Crystal & Space group & System & Method & Remark & Result & expt. \\
\hline
Cu$_3$Ga intermetallic & Pm$\bar{3}$m & - & HSE03 & - & electronic density of states near the Fermi level (within about 0.4 eV) 0.260 states/eV per atom & - \\
TiGeO$_4$ & I$\bar{4}$m2 & +2.4% biaxial strain in the (001) plane, other dimensions held & r²SCAN & doubtful & average electron effective mass 1.16 m₀ & - \\
Laves phase CsBi$_2$ & Fd$\bar{3}$m & - & WC & - & mean atomic volume 37.4 A^3/atom & - \\
VRh$_7$ intermetallic & Fm$\bar{3}$m & - & r2SCAN+rVV10 & - & electronic density of states near the Fermi level (within about 0.2 eV) 0.921 states/eV per atom & - \\
MgScPtCu intermetallic & F$\bar{4}$3m & - & GGA-PBEsol & - & mean atomic volume 16.1 A^3/atom & - \\
In$_2$AlP$_2$Sb & P3m1 & - & r²SCAN & - & E$_{form}$ -0.36 eV atom⁻¹ & - \\
SnCuLa$_3$Se$_7$ & P6$_3$ & -4.5% uniaxial strain along [11-20] & r²SCAN & - & strain energy per atom 8.888 meV/atom; axial stress under uniaxial loading (tensile positive) -2.012 GPa & - \\
tetragonal zircon BiVO4 & I41/amd & -0.8% biaxial strain in the (001) plane & GGA-PBEsol & - & calculated minimum vertical band gap 2.461 eV & - \\
LaFeGe3 & I4mm & - & MS0 & - & mean atomic volume 18.2 A^3/atom & volume = 19.01 Å³/atom (295 K, diffraction) \\
Na$_3$TeF & Pm$\bar{3}$m & at 4 GPa & r²SCAN & - & total (electronic + ionic) dielectric constant 7.4 & - \\
Pb$_2$Cd$_2$S$_3$Se & R$\bar{3}$m & - & PET-OMAD-S (machine-learned potential) & without LO-TO splitting & highest optical phonon frequency at Γ 247 1/cm & - \\
CaYCu$_2$Ge$_2$ (calcium yttrium copper germanide) & P$\bar{3}$m1 & - & HSEsol & without LO-TO splitting & highest optical phonon frequency at Γ 223 1/cm & - \\
ZrTiAs2O & C2/m & - & MVS & - & calculated energy gap 0.00 eV & - \\
NaLiS (sodium lithium sulfide) & F$\bar{4}$3m & - & PET-MAD-S 1.6+D3(BJ) (machine-learned potential) & - & Hill-averaged shear modulus G$_H$ 16.39 GPa; modulus of elasticity (Hill average) 42.80 GPa; C$_{11}$ 70.91 GPa; C$_{12}$ 19.61 GPa; C$_{44}$ 12.05 GPa; polycrystalline Poisson's ratio ν (Hill average) 0.306 & - \\
Sc$_2$S (scandium sulfide) & P4/nmm & +1.5% biaxial strain in the (100) plane & PET-OMat-S (machine-learned potential) & without LO-TO splitting & highest optical phonon frequency at Γ 354 1/cm & - \\
SrSnO$_3$ (strontium tin oxide) & C2/m & - & r²SCAN & - & total (electronic + ionic) dielectric constant 11.8 & SrSnO3 (perovskite, Pnma): static permittivity = 18 (ceramic, 293 K, at 1 MHz) \\
Be2Mg2STe3 & P-4m2 & - & GGA-PBEsol & without LO-TO splitting & highest optical phonon frequency at Γ 479 1/cm & - \\
AgZn$_2$AlO$_4$ (silver zinc aluminum oxide) & I$\bar{4}$2m & - & SevenNet-0 (machine-learned potential) & - & bulk modulus B$_0$ 120 GPa & - \\
SrLaNb$_2$O$_6$ (strontium lanthanum niobium oxide) & I$\bar{4}$2m & - & PBEsol+DMFT & - & largest long-lived d-shell local moment in the paramagnetic state 0.287 μ_B; highest instantaneous on-site magnetic moment of the d electrons 1.556 μ_B; mass enhancement m*/m 1.281 & - \\
Si$_3$Sb$_4$ & P6$_3$/m & - & r²SCAN & - & mass density 4.189 g cm⁻³; average nearest-neighbor distance 2.622 Å; lattice parameter a 10.99 Å; cell length c 4.331 Å; average distance from the Sb site to its 3 nearest neighbors 2.637 Å & - \\
NaLiSn2Br6 & R3 & on the lattice of NaLiSn2Cl6 & r²SCAN & without LO-TO splitting & highest optical phonon frequency at Γ 262 1/cm & - \\
K$_3$H$_3$Br$_2$ClI$_3$ & P1 & - & r²SCAN & - & average electron effective mass 0.40 m₀ & - \\
CdInGaSnAs$_4$ & I$\bar{4}$ & - & r2SCAN+D3(BJ) & doubtful: it includes the strain energy of another functional's geometry & E$_{form}$ -0.29 eV atom⁻¹ & - \\
Ti$_2$ZrSnS$_8$ (titanium zirconium tin sulfide) & Cm & - & rVV10 & doubtful: the cell and its end members may not have kept one structure & mixing enthalpy with respect to P3m1 TiSnS$_4$ and P3m1 TiZrS$_4$ 32.51 meV/atom & - \\
Hf$_2$SnSb$_3$ (hafnium tin antimonide) & P$\bar{4}$m2 & +0.75% biaxial strain in the (100) plane & r²SCAN & - & electronic density of states near the Fermi level (within about 0.2 eV) 0.340 states/eV per atom; strain energy per atom 1.429 meV/atom; avg. in-plane stress (+ = tension) 1.264 GPa & - \\
NaAl$_2$S$_3$I & Cm & -0.75% biaxial strain in the (001) plane & GGA-PBEsol & - & mean atomic volume 25.9 A^3/atom & - \\
ReVB$_2$ (rhenium vanadium boride) & Amm2 & - & HSE & - & calculated energy gap 0.00 eV & - \\
BaYAg4 & C2/m & - & r2SCAN+SOC & - & electronic density of states near the Fermi level (within about 0.4 eV) 0.582 states/eV per atom & - \\
YAl$_2$ScO$_6$ (yttrium aluminum scandium oxide) & P1 & - & GGA-PBEsol & without LO-TO splitting & highest optical phonon frequency at Γ 750 1/cm & - \\
CaVO$_2$H & P4/mmm & - & SevenNet-l3i5 (machine-learned potential) & not the ground state; doubtful: it relaxed to a cell whose proportions differ from the given one's by over 8% & mean atomic volume 11.3 A^3/atom & - \\
Mg$_3$ZnO$_4$ (magnesium zinc oxide) & Pmm2 & at 8 GPa & rigid-ion Morse (force field) & - & mean atomic volume 10.6 A^3/atom & - \\
RuPdP (ruthenium palladium phosphide) & P4/nmm & - & r²SCAN & - & product of resistivity and electron mean free path along the c direction 11.97 10⁻¹⁶ Ω m² & - \\